B11 TiCu; DFT-PBEsol (remark: doubtful: it includes the strain energy of another functional's geometry); heat of formation: -0.14 eV atom⁻¹; vs experiment: formation enthalpy = -19.2 kJ/mol (powder, high-temperature calorimetry)
Zr₂RuN₃ (P-3m1, no. 164); MS2 (remark: doubtful: it includes the strain energy of another functional's geometry); heat of formation: -1.17 eV atom⁻¹
HfPtSi (F-43m, no. 216); PET-MAD-S 1.6+D3(BJ) (machine-learned potential); heat of formation: -1.08 eV atom⁻¹
MnPO₃ (C2/m, no. 12); rev-vdW-DF2; heat of formation: -1.71 eV atom⁻¹
ZrTi3Si8 (Cm); RPBE (remark: doubtful: it includes the strain energy of another functional's geometry); heat of formation: -0.51 eV atom⁻¹
Cr₄AlS₈ (F-43m, no. 216); PET-OMat-S (machine-learned potential); heat of formation: -0.76 eV atom⁻¹
Ba₂ZrRuO₆ (Fm-3m, no. 225); DFT-PBEsol; heat of formation: -2.64 eV atom⁻¹
ReVS4 (P-6m2); PBE+D3(BJ); heat of formation: -0.71 eV atom⁻¹
TaWN₂ (P-3m1, no. 164); MACE-MPA-0 (machine-learned potential); heat of formation: -0.57 eV atom⁻¹
Ta₃NbO₁₀ (Pm, no. 6); TPSS (remark: doubtful: it includes the strain energy of another functional's geometry); heat of formation: -2.73 eV atom⁻¹
Ag₄HfSe₂S₂ (P-42₁m, no. 113); DFT-r2SCAN (remark: doubtful: it includes the strain energy of another functional's geometry); heat of formation: -0.58 eV atom⁻¹
Sr2PbSnO6 (P4/mmm); DFT-r2SCAN (remark: doubtful: it includes the strain energy of another functional's geometry); heat of formation: -2.16 eV atom⁻¹
Si₆C₅Ge (Cm, no. 8); DFT-PBEsol (remark: doubtful: it includes the strain energy of another functional's geometry); heat of formation: 0.01 eV atom⁻¹
HfZrNb₂O₈ (Pm, no. 6); DFT-PBE; heat of formation: -2.92 eV atom⁻¹
WTiO₄ (Cmmm, no. 65); DFT-r2SCAN (remark: doubtful: it includes the strain energy of another functional's geometry); heat of formation: -2.62 eV atom⁻¹
Ga3InBi4 (Cm); r²SCAN+D3(BJ) (remark: doubtful: it includes the strain energy of another functional's geometry); heat of formation: 0.03 eV atom⁻¹
In₇AlN₈ (P-42m, no. 111); PBE+D3(BJ); heat of formation: -0.26 eV atom⁻¹
BaPbZr2O6 (Pmm2); DFT (LDA); heat of formation: -3.27 eV atom⁻¹
Fe₄Co₃Ni (P4/mmm, no. 123); RPBE (remark: doubtful: it includes the strain energy of another functional's geometry); heat of formation: -0.04 eV atom⁻¹
LuLaTa₂O₈ (P2, no. 3); DFT-PBE; heat of formation: -3.23 eV atom⁻¹
SnPbTe₂ (R-3m, no. 166); DFT-r2SCAN (remark: doubtful: it includes the strain energy of another functional's geometry); heat of formation: -0.38 eV atom⁻¹
ScAlO3 (R3m); MACE-MPA-0 (machine-learned potential); heat of formation: -3.40 eV atom⁻¹
W₂TiVS₈ (Cmm2, no. 35); DFT-PBEsol; heat of formation: -0.75 eV atom⁻¹
NbN (P6₃mc, no. 186); PW91 (remark: doubtful: it includes the strain energy of another functional's geometry); heat of formation: -0.83 eV atom⁻¹; vs experiment: NbN (phase not stated): formation enthalpy = -235.1 kJ/mol (298 K)
2H-AuAlO₂; DFT-PBEsol; heat of formation: -1.98 eV atom⁻¹
AgAlGe (F-43m, no. 216); DFT (LDA); heat of formation: 0.10 eV atom⁻¹
HfSnS₂Se₂, ultrathin sheet; DFT-PBEsol; heat of formation: -0.87 eV atom⁻¹
Y₂GaSn₂As (Amm2, no. 38); PET-OMAD-S (machine-learned potential); heat of formation: -0.69 eV atom⁻¹
Al₅NP₃As (Imm2, no. 44); r²SCAN+D3(BJ); heat of formation: -0.71 eV atom⁻¹
InGaSbAs (R3m, no. 160); SevenNet-l3i5 (machine-learned potential); heat of formation: -0.15 eV atom⁻¹
NbBi2O6 (Pbca); DFT-r2SCAN; heat of formation: -1.80 eV atom⁻¹
gamma′-Ni₃Ga; DFT-PBEsol; heat of formation: -0.32 eV atom⁻¹